1. FeTeSe (space group Pmn2_1, #31): rSCAN (remark: doubtful: it includes the strain energy of another functional's geometry) enthalpy of mixing ΔH_mix from the Pnnm end members FeTe2 and FeSe2 23.35 meV per atom
2. lanthanum scandium titanium oxide (La2ScTiO6) (space group I4/m, #87): DFT-r2SCAN average volume per atom 12.7 Å3/atom
3. MoSSe (space group P-6m2, #187): HSEsol calculated maximum gap around the Fermi energy 0.975 eV, calculated energy of the lowest unoccupied state relative to the highest occupied state 0.975 eV [observed: MoSSe (P3m1): optical gap = 1.68 eV (film, 1 layer, photoluminescence)]
4. lithium carbide (LiC) (space group Immm, #71), Ca substituting for Li (Ca(Li)), (001)-oriented, in-plane biaxial strain of -1%, 1 of 32 sites doped: SevenNet-0 (machine-learned potential) substitution energy E_sub -0.79 eV
5. C2Si (space group P3m1), (11-20) surface, 4.4 Å film: HSE03 calculated lowest direct band-gap energy E_dir 0.435 eV
6. W5Mo (space group Cmmm), (010) surface, 9.0 Å film: DFT-PBE near-Fermi-level density of states (DOS, window half-width ≈ 0.2 eV) 0.714 states/eV per atom
7. ZrVS2Se2 (space group Pm, #6): PBE+D3(BJ) formation energy from the elements -1.10 eV atom⁻¹
8. ordered IrCl1.5Br1.5 (space group Pm, #6), S substituting for Cl (S(Cl)) (site 6 of 6), 1 out of 12: PBE+D3(BJ) total spin moment ms of the cell 1 Bohr magnetons, highest spin magnetic moment among all atomic sites 0.298 Bohr magnetons
9. Nb3S3Te2Se, two-dimensional (2D) nanosheet: DFT-PBEsol mean NN distance 2.540 Å, vertical height h between the lowest and highest atoms 3.470 Å, lattice constant a 5.928 Å, average distance d_avg from Se to the 3 nearest atoms 2.594 Å, average distance d_avg from Te to the 3 nearest atoms 2.803 Å
10. TaW3 (space group R-3m): EAM (force field) elastic stiffness constant C44 125.7 GPa, Voigt-Reuss-Hill Poisson ratio ν_VRH 0.297, vL (polycrystal) 4.932 km/s, polycrystalline transverse sound velocity 2.650 km/s, Debye temperature ΘD from the average sound velocity 347.6 K
11. palladium cobalt iridium silicide (PdCoIr2Si8) (space group Cmmm, #65), Fe substituting for Ir (Fe(Ir)), 1 out of 4: DFT-r2SCAN near-Fermi-level density of states (DOS, window half-width ≈ 0.4 eV) 0.313 states/eV per atom
12. SiGe2N4 (space group P2_1/m, #11), (010) facet, 6.0 Å thick film: PBE0@PBE CBM depth below vacuum 4.10 eV
13. tetragonal FeTe, two-dimensional (2D) nanosheet, number of layers: 4: rev-vdW-DF2 workfunction 4.54 eV [observed: FeTe (P4/nmm): work function = 4.43 eV (film, 10 layers, (001) face, UPS)]
14. Cd3SeTe2 (space group P6_3mc, #186), neutral Cd-site vacancy (V(Cd)) (next to 4 Te), simulation box of 36 atoms: RPBE (remark: doubtful: the moment doesn't fit the electron count, so bands are partly filled on this k-mesh) total spin moment ms of the cell 0.586 Bohr magnetons, highest spin magnetic moment among all atomic sites 0.100 Bohr magnetons
15. CoNi intermetallic (space group R-3m, #166), (11-20) facet, 6.1 Å thick film: r²SCAN+rVV10 workfunction 4.47 eV
16. rock-salt SnAs (space group Fm-3m), (001) surface, 11.4 Å film: WC workfunction 4.62 eV
17. LuScSbBi (space group R3m, #160), (11-20) facet, 4.3 Å thick film: DFT-PBE mean NN distance 2.872 Å, separation of the film's two opposite outermost atomic planes 2.890 Å, min. internuclear distance 2.828 Å
18. Si3C2 (space group Cm, #8): DFT-PBE average volume per atom 12.0 Å3/atom
19. Li4Fe4PAs3 (space group Amm2): DFT-PBE near-Fermi-level density of states (DOS, window half-width ≈ 0.4 eV) 0.619 states/eV per atom
20. stishovite (SiO2) (space group P4_2/mnm, #136), (100) facet, 4.2 Å thick film: HSE06@PBE calculated lowest direct band-gap energy E_dir 6.534 eV [observed: bulk SiO2 (P42/mnm): optical gap = 8.75 eV (single crystal, 290 K, optical absorption threshold)]
21. BiSbTe3 (space group R3m, #160), two-dimensional (2D) nanosheet, 1-layer-thick film: DFT (LDA) CBM depth below vacuum 4.53 eV
22. aluminum selenide (Al2Se3) (space group Cc, #9), (010) facet, 13.4 Å thick film: DFT-PBEsol E_surf 0.42 J m-2
23. open-framework Si (Si24) (space group Cmcm, #63), (001) facet, film thickness: 19.0 Å, termination: H: DFT-PBE (remark: doubtful: it includes the strain energy of another functional's geometry) surface energy referenced to the bulk and molecular H2 0.072 J m-2
24. ordered Ge0.75Si0.25 (space group Cm, #8), neutral Si-site vacancy (V(Si)) (site 1 of 3), simulation box of 36 atoms: DFT-PBE calculated energy of the lowest unoccupied state relative to the highest occupied state 0.000 eV